First-principles data

With DFT-r2SCAN, we obtain for intermetallic TaPt₂Zn (I4/mmm, no. 139) (remark: the magnetic order is undecided) a largest local moment of 0.27 Bohr magnetons, a net magnetization of 0.14 T, an absolute value of the spin polarization at E_F of 6 % and an E(lowest non-FM order) − E(FM) of 3.5 meV per magnetic atom. With DFT-HSE06, we obtain for Li₄CuCl₅ (lithium copper chloride) (R3m, no. 160) a theoretical smallest direct gap of 3.77 eV. Calculations on Pt2BiSb (P-6m2) with DFT-r2SCAN yield a V/N of 22.0 Å3/atom. With DFT-HSE06, we obtain for ZrO₂ (zirconia) (Pbcm, no. 57) a theoretical smallest direct gap of 5.51 eV. Experimentally, ZrO2 (monoclinic, P21/c) has a smallest direct gap of 5.3 eV (electron energy loss spectroscopy). Calculations on intermetallic Mg₂Pd₅CdPb₂ (R3m, no. 160) with DFT-r2SCAN yield a theoretical energy band gap of 0.00 eV. Calculations on Na₂V₃O₆F₅ (Cc, no. 9) (wavelength: 1064) with at 1064 nm, r2SCAN carried to HSE06's gap by Miller's rule yield a d_eff (1064 nm, best phase-matching direction) of 5.66 pm/V, a nonlinear optical figure of merit d²/n³ for phase matching at 1064 nm of 5.65 pm²/V², a d_powder(1064 nm) of 9.11 pm/V and a largest second-harmonic d coefficient for all-parallel polarisations at a fundamental wavelength of 1064 nm of 14.13 pm/V. With DFT-r2SCAN, we obtain for SrCu4Sb2 (R-3m) a ΔH_f of -0.30 eV per atom. Calculations on intermetallic Sc₂PtAg (Fm3̄m, no. 225) (wavelength: 633, thickness: 10) with PBEsol, for the best-conducting or the mean polarisation (remark: above a zero of ε1 at 2.26 eV that is too damped to count) yield a lowest plasmon energy ħω_p (highest-conductivity or averaged polarization) of 11.70 eV. Calculations on zinc-blende cadmium sulfide (start: r²SCAN) with G0W0@r2SCAN yield a lowest direct QP gap from one-shot GW starting from r2SCAN of 2.37 eV and a minimum direct gap minus fundamental gap from G0W0 on top of r2SCAN of 0.00 eV. In the lab, it shows a band gap of 2.4 eV (sphalerite). With r2SCAN, from the optical spectrum, we obtain for RuOsBeO (ruthenium osmium beryllium oxide) (P3m1, no. 156) (wavelength: 633, thickness: 10) a Drude plasma energy ħω_p of 5.29 eV. With DFT-r2SCAN, we obtain for α-molybdenum monoboride a theoretical energy band gap of 0.00 eV. Experiment gives it a band gap of 0 eV (α, metallic, no gap). Calculations on CaSnGeO₅ (C2/c, no. 15) with DFT-HSE06 yield a V/N of 12.9 Å3/atom. Calculations on TlLu(SO₄)₂ (C2/m, no. 12) with r2SCAN+rVV10 yield a net magnetization of 0.00 μB/atom. Calculations on Ta₂O₅ (tantalum pentoxide) (I4/mmm, no. 139) with DFT-r2SCAN (remark: without LO-TO splitting) yield a highest optical phonon frequency at Γ of 1040 1/cm. With DFT-r2SCAN, we obtain for ReB2-type WB2 (P63/mmc) (species: O2) an energy liberated on incorporation of O₂ of 7.95 eV per molecule and a first-step O₂ uptake by mass of 11.7 %. Calculations on BiAl2S4 (P4/nnc) with DFT-r2SCAN yield a ΔH_f of -1.03 eV per atom. Calculations on cubic double perovskite Sr₂CrWO₆ with DFT-r2SCAN yield a mass density of 7.02 g/cm³, a cohesive energy (E_coh) of 6.03 eV per atom and a Fermi-level density of states of 0.16 per eV per atom. With DFT-HSE06, we obtain for KAg₂Cl₃ (potassium silver chloride) (Immm, no. 71) a theoretical energy band gap of 2.69 eV. Calculations on 2H-molybdenum sulfide selenide with a calculation of masses (PBEsol's bands fitted to HSE06's, with spin-orbit coupling) yield a HSE06 Fermi surface complexity factor for electrons of 5.3, a density of states effective mass for electrons m_de with the HSE06 hybrid functional of 1.85 m₀, a m_e* (HSE06, lightest direction) of 0.59 m₀, a maximum eigenvalue of the electron effective mass tensor at the HSE06 level of 0.62 m₀, a minimum same-k energy spacing from the lowest conduction band to the next near the conduction band minimum in HSE06 of 0.03 eV and an assured electron complexity factor (HSE06) of 5.0. Calculations on Na3SbF2 (P-3m1) (wavelength: 633, thickness: 10) with r2SCAN, from the optical spectrum yield a Drude plasma energy ħω_p of 5.20 eV. With DFT-r2SCAN, we obtain for NaCa₂IO₆ (R3̄, no. 148) a net magnetization of 0.00 μB/atom. With PBE, from the optical spectrum, we obtain for Y₃H₄O₂ (I4/mmm, no. 139) (wavelength: 633, thickness: 10) a Drude plasma energy ħω_p of 2.52 eV. With DFT-r2SCAN, we obtain for PbThSe (lead thorium selenide) (I4/mmm, no. 139) a V/N of 27.6 Å3/atom. Calculations on intermetallic La₃Sn (Pm3̄m, no. 221) with DFT-r2SCAN yield a largest local moment of 0.18 Bohr magnetons, a net magnetization of 0.08 T, an absolute value of the spin polarization at E_F of 8 % and an E(lowest non-FM order) − E(FM) of 1 meV per magnetic atom. With DFT-PBEsol, we obtain for Sr₂PtH₄ (strontium platinum hydride) (I4/mmm, no. 139) a ΔH_f of -0.59 eV per atom. With r2SCAN, of the electrons alone, at long wavelengths, we obtain for Na2HfF6 (P42/mnm) a real part of the refractive index of 1.395 and a birefringence Δn of 0.013. Calculations on Rb₂CdIn₄As (rubidium cadmium indium arsenide) (Pmmn, no. 59) with r2SCAN+rVV10 yield a net magnetization of 0.00 μB/atom. With DFT-r2SCAN, we obtain for Cs₂LiBiO₄ (cesium lithium bismuth oxide) (P2₁/m, no. 11) a mass density of 5.10 g/cm³, a ΔE vs. competing phases of 35 meV/atom and a cohesive energy (E_coh) of 3.52 eV per atom. Calculations on Mg₂Ti₄C₃O₃ (P3̄m1, no. 164) with DFT-r2SCAN yield a ρ(300 K) of 30.0 μΩ·cm. With r2SCAN, of the electrons alone, at long wavelengths, we obtain for TaCO4 (Cmmm) a birefringence Δn of 0.182 and a real part of the refractive index of 1.848. With DFT-PBEsol, we obtain for intermetallic YAuZn (Pnma, no. 62) a net magnetization of 0.00 μB/atom. With DFT-r2SCAN, we obtain for ScZrAl (P63/mmc) a mass density of 4.33 g/cm³, a cohesive energy (E_coh) of 4.79 eV per atom and a Fermi-level density of states of 0.48 per eV per atom.